First-principles data

CsNi2SiO3(AsO4) [R-3] was studied in r2SCAN+U+rVV10, where its shear modulus equals 44 GPa and its Young's modulus equals 111 GPa.
Within the study of a defect (r2SCAN+rVV10, against HSE06's band edges, with one trapped carrier's self-interaction removed), As(Se) in monoclinic NaLaSe2 [C2/m, No. 12] is found to have a defect's formation energy in mid-gap, under the growth that favours it of 0.29 eV.
Within r²SCAN, tetragonal Cs3SiF7 [P4/mbm, No. 127] is found to have a net moment of 0.0 μB per atom.
BaCoN [Pnma] was studied in r²SCAN, where its largest atomic moment equals 1.46 μB, its magnetisation equals 0.00 T and its size of the spin polarisation at Fermi level equals 0.00 %.
Within r²SCAN, orthorhombic Sr2MgGeO5 [Ima2, No. 46] is found to have an energy of formation of -2.7 eV per atom.
The (10-10) surface of Ta36SnSi17C18 [P-6m2] was studied in r²SCAN, where its surface energy equals 2.0 J/m².
Within r²SCAN, trigonal Ti11Pt3B12C4 [P-3m1, No. 164] is found to have a volume of 10 Å³ per atom.
Pb2GeO4 [P42/mbc] was studied in r²SCAN, where its density equals 8.40 g/cm³, its energy above competing phases equals 43 meV/atom and its cohesive energy equals 4.48 eV/atom.
The (010) surface of Ni12In6TaTe12 [P-1] was studied in r²SCAN (remark: on (010), next to Ni), where its barrier to splitting gaseous CH4 in r2SCAN equals 2.44 eV, its energy of CH4's fragments side by side in r2SCAN equals 2.39 eV and its transition-state energy for splitting CH4 in r2SCAN equals 2.44 eV.
LaI2Cl [Cmcm] was studied in r2SCAN+rVV10, where its volume equals 43 Å³ per atom.
Ca6Cu23 [Fm-3m] was studied in r²SCAN, where its net moment equals 0.0 μB per atom.
Within r²SCAN, tetragonal NbSiSb(001) surface [P4/nmm, No. 129] is found to have a work function of 4.9 eV.
hexagonal Zr2FeAl3 [P63/mmc, No. 194] was studied in r²SCAN, where its energy of formation equals -0.5 eV per atom.
Within r²SCAN, hexagonal Hf2Ta2B2C3 [P-6m2, No. 187] is found to have a density of 13.06 g/cm³, an energy above competing phases of 8 meV/atom, a cohesive energy of 8.01 eV/atom and a states at Fermi level of 0.13 per eV per atom.
The (10-13) surface of LuReC2 [P63/mmc] was studied in r²SCAN, where its surface energy equals 2.1 J/m².
orthorhombic WRe3Fe4P4 [Pmc21, No. 26] was studied in r²SCAN, where its volume equals 12 Å³ per atom.
tetragonal CuPO3(112) surface [I-4, No. 82] was studied in r²SCAN (remark: perhaps lowered by a distortion), where its surface energy equals 0.4 J/m².
cubic ZnWO4(331) surface [F-43m, No. 216] was studied in r²SCAN, where its surface energy equals 0.4 J/m².
Within G₀W₀@r2SCAN (with r2SCAN's spin-orbit coupling added), cubic Sr3PbSe3S [Pm-3m, No. 221] is found to have a calculated least direct gap by G0W0 with spin-orbit coupling of 1.08 eV and a calculated excess of the least direct gap over the band gap by G0W0 with spin-orbit coupling of 0.00 eV.
triclinic Tl2Ti4O9 [P-1, No. 2] was studied in r2SCAN+rVV10, where its volume equals 14 Å³ per atom. Experimentally, Tl2Ti4O9 (C2/m) has a volume of 13.78 Å³/atom (diffraction).
Within r²SCAN, Mo12C [P4/nmm] is found to have a net moment of 0.0 μB per atom.
hexagonal AuScO2 [P63/mmc, No. 194] was studied in r²SCAN, where its net moment equals 0.0 μB per atom.
Within r²SCAN, monoclinic Mg10Ni3O16(001) surface [C2/m, No. 12] (spin polarisation off) is found to have a surface energy of 1.1 J/m².
Within r²SCAN, tetragonal Ta2Pt [P4/nmm, No. 129] is found to have a volume of 17 Å³ per atom.
Within r2SCAN+rVV10, rhombohedral Na2Li4Ti3Cl18 [R-3, No. 148] is found to have a volume of 22 Å³ per atom.
V2Mo4O17 [P-1] was studied in r²SCAN, where its shear modulus equals 46 GPa and its Young's modulus equals 119 GPa.
Within r²SCAN, monoclinic Na10TaGaP6 [P21/c, No. 14] is found to have a shear modulus of 20 GPa and a Young's modulus of 50 GPa.
Within r²SCAN, La11Rh4In9 [Cmmm] is found to have a net moment of 0.0 μB per atom.
monoclinic MgTa2C3 [C2/m, No. 12] was studied in r²SCAN, where its bulk modulus equals 247 GPa.
The (111) surface of Heusler Ru2TaAl [Fm-3m] was studied in r²SCAN, where its surface energy equals 3.5 J/m².
triclinic NaBa31Ti7PN32 [P1, No. 1] was studied in r2SCANh, where its volume equals 21 Å³ per atom.
Within r2SCAN+U, triclinic Ca16YCu31O64 [P1, No. 1] is found to have an energy above competing phases of 16 meV/atom.